First-principles data

TASK predicts that Ga1 In2 P3 [I4̄m2, No. 119] (pressure: 2 GPa) has a theoretical band-gap energy of 2.07 eV. DFT (PBEsol) gives I6 In1 Na2 Sc1 [R3, No. 146] a theoretical band-gap energy of 1.61 eV. Experiment gives unstrained Ge1 S2 (amorphous) an optical gap of 3.07 eV (298 K, Tauc gap). hybrid DFT (HSE06) predicts that Ge1 S2 [I4̄2d, No. 122] ((110)-plane biaxial strain: -1.2%) has a theoretical band-gap energy of 3.77 eV. rVV10 gives GeSe [Pnma] (on the lattice of SnSe) a maximum zone-centre vibrational frequency of the computational cell of 213.2 1/cm. vdW-DF3-opt1 gives 1T-NbS₂ an electronic density of states near the Fermi level (within about 0.4 eV) of 0.520 states/eV per atom. Experiment gives unstrained BeO (P63mc) a volume of 6.90 Å³/atom (diffraction). Tersoff (force field) gives BeO [F-43m] (+2% biaxial strain in the (110) plane) a V/N of 7.7 Å³ per atom. DFT (PBEsol) gives CdHg4S5 [I-4] (remark: without LO-TO splitting) a highest optical phonon frequency at Γ of 282 1/cm. r2SCAN+D3(BJ)-ATM gives C4 Si3 Ti1 [Pmm2, No. 25] ((001)-plane biaxial strain: +1%) a static εr of 13.8. DFT (r2SCAN) gives Au2 Ba1 Cd1 Zn1 [F222, No. 22] an electronic density of states near the Fermi level (within about 0.2 eV) of 0.409 states/eV per atom. hybrid DFT (HSE06) gives Cd1 S3 Te1 Zn3 [P3m1, No. 156] a theoretical band-gap energy of 1.13 eV. DFT (PBEsol) predicts that C4 Hf1 Zr3 [Pm3̄m, No. 221] has a V/N of 12.6 Å³ per atom. MACE-MPA-0 (machine-learned potential) gives InB5P3Sb3 [P3m1] a formation energy of 0.13 eV per atom. DFT (r2SCAN) gives Sc2GaP [R-3m] an electronic density of states near the Fermi level (within about 0.2 eV) of 0.398 states/eV per atom, an average Fermi velocity of 5.747 10⁵ m/s, a directionally averaged bare plasma frequency of 4.437 eV, a Drude ħω_p (ab-plane component) of 4.716 eV, a Drude plasma energy ħω_p along the c axis of 3.819 eV and a product of resistivity and electron mean free path, averaged over directions of 15.72 10⁻¹⁶ Ω m². LDA (VWN) predicts that MgZrCo [Cmcm] (at 3 GPa) has a theoretical band-gap energy of 0.00 eV. DFT (PBEsol) predicts that Co3 O4 Sr1 [P4/mmm, No. 123] has a total magnetic moment per atom of 0.62 μB per atom. MACE-MPA-0 (machine-learned potential) gives Au1 In1 Ni1 [Imma, No. 74] (+1% uniaxial deformation along [010]) a strain-induced change in total energy of 0.353 meV per atom and a stress along the uniaxial loading direction (positive for tension) of 0.598 GPa. SevenNet-l3i5 (machine-learned potential) predicts that Hg1 Mg3 S2 Te2 [P3m1, No. 156] has a K0 of 40 GPa. DFT (r2SCAN) gives Cu2 S3 Se1 Si1 Sr1 [P1, No. 1] an a-axis length of 5.959 Å, a length of lattice vector b of 5.993 Å, a lattice parameter c of 6.203 Å, a ρ_calc of 4.069 g/cm^3, an average nearest-neighbor distance of 2.298 Å and a shortest Se nearest-neighbour distance of 2.283 Å. DFT (r2SCAN) predicts that Cu1 Sr1 Zn1 [P4/nmm, No. 129] has a V/N of 23.5 Å³ per atom. DFT (r2SCAN) gives As1 Ba4 Br2 Sb1 [P2/m, No. 10] a ρ_calc of 4.591 g/cm^3, an average nearest-neighbor distance of 3.366 Å, an a-axis length of 8.355 Å, a length of lattice vector b of 4.901 Å, a lattice parameter c of 8.506 Å and a β angle of the conventional unit cell of 109.9 degrees. DFT (PBEsol) gives Cs1 K1 S1 Sb2 Se1 Te2 [P1, No. 1] a formation energy of -0.58 eV per atom. PET-OMat-S (machine-learned potential) predicts that Ga4 Hg1 Sb4 Te1 [R3m, No. 160] (+2% [112̄0] uniaxial strain, lateral dimensions fixed) (remark: without LO-TO splitting) has a highest optical phonon frequency at Γ of 204 1/cm. In experiments on Lu2V2O7 (Fd-3m), the saturation moment per atom is 0.169 μB (pyrochlore, 4.2 K). revTPSS predicts that pyrochlore Lu₂V₂O₇ has a total magnetic moment per atom of 0.18 μB per atom. DFT (r2SCAN) predicts that Ge1 Lu4 O14 Si3 [Pm, No. 6] has a static εr of 9.7.